Task: estimate the DFT-LDA result for α-lithium boronitride (at 10 GPa).
Answer: calculated bandgap 3.59 eV

Q: What does HSE06 hybrid DFT give for AgPdSn (Pmc21) (on the lattice of AgInSn)?
A: The calculated bandgap is 0.00 eV.

Task: estimate the evGW0@r²SCAN result for tetragonal Ba2BrGaO3 (P4/nmm, tetragonal) (on the lattice of Ba2InO3Br).
Answer: calculated bandgap 3.06 eV

Task: estimate the DFT-LDA result for MgTa2O6 (Imm2).
Answer: calculated bandgap 2.89 eV
Experimentally, MgTa2O6 (P42/mnm) has a band gap of 4.28 eV (absorption edge in optical transmission).